First-principles data

Q: What does PET-OMAD-S (machine-learned potential) give for Sn7SSe5Te (R3m)?
A: The average volume per atom is 26.5 Å³/atom.

Task: estimate the AM05 result for Sc2InS (R-3m, rhombohedral) (+3% uniaxial strain along [1-100]).
Answer: average volume per atom 20.6 Å³/atom

Task: estimate the PET-MAD-S 1.6 (machine-learned potential) result for Rb2LiCdF6 (Fm-3m, cubic).
Answer: average volume per atom 14.8 Å³/atom

Q: What does r2SCAN give for Sc2ZrPd (P4/mmm, tetragonal)?
A: The average volume per atom is 20.8 Å³/atom.

Q: What does rigid-ion Morse (force field) give for zircon-type ZrSiO4 (+2% biaxial strain in the (110) plane)?
A: The average volume per atom is 11.1 Å³/atom.
In the lab, unstrained ZrSiO4 (I41/amd) shows a volume of 10.95 Å³/atom (diffraction).

Q: What does PET-MAD-S 1.6 (machine-learned potential) give for Ba2TlSbO6 (Fm-3m, cubic) (-3% biaxial strain in the (001) plane)?
A: The average volume per atom is 14.4 Å³/atom.

Task: estimate the PBEsol result for CeIrAl4Ga2 (P4/mmm, tetragonal) (at 1.5 GPa).
Answer: average volume per atom 17.8 Å³/atom

Task: estimate the PET-OMAD-S (machine-learned potential) result for HfPd3Te2Se6 (P1, triclinic).
Answer: average volume per atom 21.6 Å³/atom